Computed values

At the r2SCAN+U level, rhombohedral Mg$_{2}$Ni$_{3}$O$_{8}$ (R$\bar{3}$m) shows a calculated smallest valence-to-conduction band separation at the same k-point of 2.00 eV. According to r²SCAN, the (100) surface of milotaite (PdSbSe) has an E$_{vac}$ − E$_{F}$ of 4.89 eV. At the r2SCAN+rVV10 level, orthorhombic Ag$_{3}$AsS$_{4}$ (Pmn2$_{1}$) shows a density of 5.02 g/cm3, an energy above the lowest-energy combination of other phases of 10 meV per atom and a cohesive energy of the solid of 3.24 eV/atom. At the r²SCAN level, orthorhombic K$_{2}$PtAs (Cmcm) shows a shear modulus of 14 GPa and a Young modulus of 37 GPa. At the phonons alone in r2SCAN, at 300 K level, tetragonal Ti$_{8}$N$_{5}$ (P$\bar{4}$m2) shows an electron mean free path λ at 300 K (r2SCAN, with any SOC correction) of 4.2 nm and a phonon-limited electrical resistivity at 300 K (r2SCAN, including any spin-orbit correction) of 56.71 μΩ cm. At the r2SCAN+rVV10 level, orthorhombic Mn$_{5}$Co$_{3}$ (Cmmm) shows a calculated energy band gap of 0.00 eV. At the r²SCAN level, monoclinic Sc$_{3}$SbSe$_{2}$ (C2/c) shows a bulk modulus K of 79 GPa. According to r²SCAN, trigonal Cu$_{3}$InTe$_{4}$(0001) (P3m1) (remark: perhaps lowered by a distortion) has a surface energy γ of 0.19 J/m². According to r²SCAN, Rh₂ErSi₂ (001) (I4/mmm) has a surface energy γ of 1.72 J/m². At the r2SCAN+rVV10 level, monoclinic SrCuSbOSe$_{2}$(100) (P2$_{1}$/m) shows a surface energy γ of 0.51 J/m². According to r²SCAN, tetragonal Pd$_{7}$SbAs$_{2}$ (I4/mmm) has a formation energy of -0.38 eV/atom. At the r²SCAN level, Ag₃NdTe₃ (R-3) shows a mean atomic volume of 28.7 Å3/atom. At the r²SCAN level, Zn3Al2O6 (R3m) shows a κ$_{L}$ along a at 300 K (BTE, r2SCAN) of 16.10 W/mK, a phonon thermal conductivity along b at 300 K from r²SCAN Boltzmann transport calculations of 16.10 W/mK, a phonon thermal conductivity along the c axis at 300 K from r2SCAN Boltzmann transport calculations of 8.91 W/mK, a Λ at κ$_{cum}$/κ$_{L}$ = 0.5 (r2SCAN phonon BTE, 300 K) of 28.4 nm, an average LTC at 300 K excluding isotope scattering, from r2SCAN Boltzmann transport calculations of 14.30 W/mK and a four-phonon contribution to the total scattering rate of heat-carrying phonons at 300 K (BTE, r2SCAN) of 6.7 %. According to r²SCAN, corundum-type Ti$_{2}$O$_{3}$(0001) (R$\bar{3}$c) has a surface energy γ of 1.84 J/m². According to a photodiode's simulation (drift-diffusion, with HSE06's gap and AMSET on r2SCAN+U's bands), ilmenite-type CuVO$_{3}$ (R$\bar{3}$) has a photodiode f$_{3dB}$ of 0.37 GHz, a bandwidth-efficiency product of 0.37 GHz, a J$_{sat}$ of 52.6 A/cm² and a quantum efficiency η at λ = 670 nm of 100 %. At the r²SCAN level, orthorhombic CaAg$_{4}$Al (Cmmm) shows a phonon-limited resistivity at 300 K along the most conductive direction (r2SCAN, with any spin-orbit correction) of 7.75 μΩ cm. According to Boltzmann equation in r2SCAN, orthorhombic K$_{2}$Zn$_{3}$SiAs$_{4}$ (Ibam) (temperature: 300) has a κ$_{l}$,avg at T = 300 K (r²SCAN) of 1.55 W/mK, a smallest principal value of the lattice thermal conductivity tensor at 300 K from the Boltzmann transport equation with r²SCAN of 0.66 W/mK, a ratio of maximum to minimum directional lattice thermal conductivity at 300 K from the Boltzmann transport equation with the r2SCAN functional of 3.01, a mode-averaged phonon linewidth normalized by frequency at 300 K with the r2SCAN meta-GGA of 3.2 % and a Wigner coherence term as a fraction of the total lattice thermal conductivity at 300 K (r2SCAN, Boltzmann transport) of 15.63 %. According to r2SCAN+rVV10, elpasolite Cs$_{2}$AgBiCl$_{6}$(110) has a surface energy γ of 0.29 J/m². At the HSE level, rhombohedral CdGa$_{4}$As$_{4}$S (R3m) shows a HSE06 minimum same-k energy spacing from the lowest conduction band to the next near the conduction band minimum (up to 5 eV) of 0.28 eV. At the r2SCAN+U, with HSE06's ε∞ level, triclinic CuV$_{2}$O$_{6}$ (P$\bar{1}$) shows a maximum phonon frequency ω$_{max}$ at Γ (with NAC) of 1018 1/cm and a highest principal index of refraction of 2.18. At the r2SCAN+U level, tetragonal Sr$_{4}$Fe$_{3}$O$_{10}$ (I4/mmm) shows a formation energy of -2.36 eV/atom. According to r2SCAN+rVV10, monoclinic K$_{2}$ThS$_{3}$ (C2/m) has a κ$_{L}$ along a at 300 K (BTE, r2SCAN) of 2.67 W/mK, a phonon thermal conductivity along b at 300 K from r²SCAN Boltzmann transport calculations of 2.14 W/mK, a phonon thermal conductivity along the c axis at 300 K from r2SCAN Boltzmann transport calculations of 1.68 W/mK, a Λ at κ$_{cum}$/κ$_{L}$ = 0.5 (r2SCAN phonon BTE, 300 K) of 27.4 nm, an average LTC at 300 K excluding isotope scattering, from r2SCAN Boltzmann transport calculations of 2.12 W/mK and a four-phonon contribution to the total scattering rate of heat-carrying phonons at 300 K (BTE, r2SCAN) of 8.8 %. According to r²SCAN, trigonal V$_{6}$C$_{2}$N (P$\bar{3}$1m) has a mean atomic volume of 10.6 Å3/atom. According to G0W0 with spin-orbit coupling, orthorhombic Sr$_{2}$HfO$_{4}$ (Pbam) has a calculated energy band gap of 5.66 eV. At the Boltzmann equation in r2SCAN+rVV10, with In's mass set to 300 level, TlSe-type TlInS$_{2}$ (temperature: 300, grain: 20, mass of: In, mass: 300.0) shows an average lattice thermal conductivity at 300 K (BTE, r2SCAN) with the atomic mass of one element changed of 0.81 W/mK, a largest principal value of the r2SCAN BTE lattice thermal conductivity tensor at 300 K with the mass of one element artificially altered of 1.57 W/mK, a lattice thermal conductivity along the least conductive direction at 300 K (BTE, r2SCAN, one element's atomic mass modified) of 0.42 W/mK, a lattice thermal conductivity anisotropy κ$_{max}$/κ$_{min}$ at 300 K with one element's mass changed (BTE, r2SCAN) of 3.74, a mean phonon thermal conductivity of the isotopically pure crystal at 300 K from the Boltzmann transport equation in r2SCAN, with the mass of one element altered of 0.81 W/mK and a mean fractional linewidth ⟨Γ/ω⟩ at T = 300 K from the phonon BTE (r2SCAN, one element assigned a different mass) of 6.74 %. At the r²SCAN level, alpha-NaMnO$_{2}$ (C2/m) shows a mean atomic volume of 10.7 Å3/atom. In experiments on it, the volume is 10.70 Å³/atom (diffraction). At the r2SCAN, intrinsic part, bands filled at 300 K level, V$_{2}$GaC MAX phase shows a SHC for spin along the spin-current direction (r2SCAN) of 27 ħ/e S/cm and a spin Hall conductivity σ$_{SH}$ from the r2SCAN meta-GGA of -115 ħ/e S/cm. According to r²SCAN, cubic ErPdCu$_{4}$ (F$\bar{4}$3m) has a r2SCAN resistivity of a square wire of width 8 nm at 300 K, including any spin-orbit correction of 33.3 μΩ cm, a r2SCAN Drude scattering time τ of electrons at 300 K, including any SOC correction of 12.2 fs, a Ziman resistivity ρ$_{e}$-ph at T = 77 K (r²SCAN plus SOC correction, if any) of 2.83 μΩ cm, a Drude plasma frequency from r2SCAN, SOC-corrected where applicable of 4.94 eV, a temperature coefficient of the phonon-limited resistivity at 300 K of 0.356 % per K and a maximum-to-minimum directional resistivity ratio from r2SCAN with any spin-orbit coupling correction of 1.00. According to r2SCAN with independent particles and HSE06's gap, at long wavelengths, orthorhombic perovskite SrZrO$_{3}$ (Pnma) has an independent-particle birefringence Δn in the long-wavelength limit of 0.010 and a long-wavelength refractive index (IPA) of 1.98. According to GGA-PBEsol, Nb2BN (Cmcm) has a bulk modulus K of 305 GPa. At the Meep, on r2SCAN level, monoclinic HfTi$_{2}$N (C2/m) shows a contrast of the reticle's dense line/space pattern of 94.7 % and a mask-induced best-focus difference between two pitches of 7.4 nm. According to G₀W₀@r2SCAN, tetragonal Mg$_{7}$Ga (P4/mmm) has a G0W0 electron lifetime at 2 eV of 8.4 fs, a λ$_{IMFP}$ of electrons at an energy of 2 eV (G0W0) of 9.5 nm, a λ$_{IMFP}$ of electrons at an energy of 5 eV (G0W0) of 2.1 nm, a hot-hole lifetime at 2 eV (G0W0) of 6.8 fs and a hole λ$_{inel}$ (2 eV, G₀W₀) of 7.4 nm.